{"compound": "Ca1 N2 Zn2", "space_group": "P-3m1", "method": "r2SCAN+rVV10", "volume [Å³ per atom]": 12.1}
{"compound": "spinel CdFe₂O₄", "method": "PBE+U", "volume [Å³ per atom]": 12.3}
{"compound": "Au2 Ho1", "space_group": "I4/mmm", "method": "AM05", "volume [Å³ per atom]": 19.8, "lab value": "volume = 20.15 Å³/atom (diffraction)"}
{"compound": "rock-salt TiC", "space_group": "Fm-3m", "method": "DFT-r2SCAN", "volume [Å³ per atom]": 10.1, "lab value": "volume = 10.13 Å³/atom (diffraction)"}
{"compound": "rock-salt EuO", "method": "optB88-vdW", "volume [Å³ per atom]": 16.0, "lab value": "volume = 17.01 Å³/atom (diffraction)"}
{"compound": "thiospinel FeCr₂S₄", "method": "optB88-vdW", "volume [Å³ per atom]": 17.3, "lab value": "volume = 17.85 Å³/atom (diffraction)"}
{"compound": "trigonal SrGe₂", "method": "r2SCAN+rVV10", "volume [Å³ per atom]": 25.0, "lab value": "volume = 25.11 Å³/atom (diffraction)"}
{"compound": "Cu1 La1 O1 S1", "space_group": "P4/nmm", "method": "AM05", "volume [Å³ per atom]": 16.3, "lab value": "volume = 17.00 Å³/atom (diffraction)"}
{"compound": "Ge1 O4 Zn2", "space_group": "R-3", "method": "r2SCAN+D3", "volume [Å³ per atom]": 13.2, "lab value": "volume = 13.41 Å³/atom (diffraction)"}
{"compound": "Fe2TiO4", "space_group": "Imma", "method": "r2SCANh", "volume [Å³ per atom]": 10.9, "lab value": "Fe2TiO4 (Fd-3m): volume = 11.14 Å³/atom (diffraction)"}
{"compound": "orthorhombic Ba₂SiO₄", "space_group": "Pnma", "method": "DFT-PBE", "volume [Å³ per atom]": 16.4, "lab value": "volume = 15.84 Å³/atom (diffraction)"}
{"compound": "Al5 Co2", "space_group": "P6₃/mmc", "method": "LAK", "volume [Å³ per atom]": 13.7, "lab value": "volume = 13.67 Å³/atom (diffraction)"}
{"compound": "Cl6 W1", "space_group": "R-3", "method": "r2SCAN-L", "volume [Å³ per atom]": 27.1, "lab value": "volume = 25.50 Å³/atom (diffraction)"}
{"compound": "Ba3MgTa2O9", "space_group": "P-3m1", "method": "BEEF-vdW", "volume [Å³ per atom]": 14.1, "lab value": "volume = 13.65 Å³/atom (diffraction)"}
{"compound": "BaSO4", "space_group": "Pnma", "method": "DFT-PBE", "volume [Å³ per atom]": 15.1, "lab value": "volume = 14.44 Å³/atom (293 K, diffraction)"}
{"compound": "monticellite (CaMgSiO₄)", "space_group": "Pnma", "method": "DFT-HSE06", "volume [Å³ per atom]": 12.2, "lab value": "volume = 12.24 Å³/atom (diffraction)"}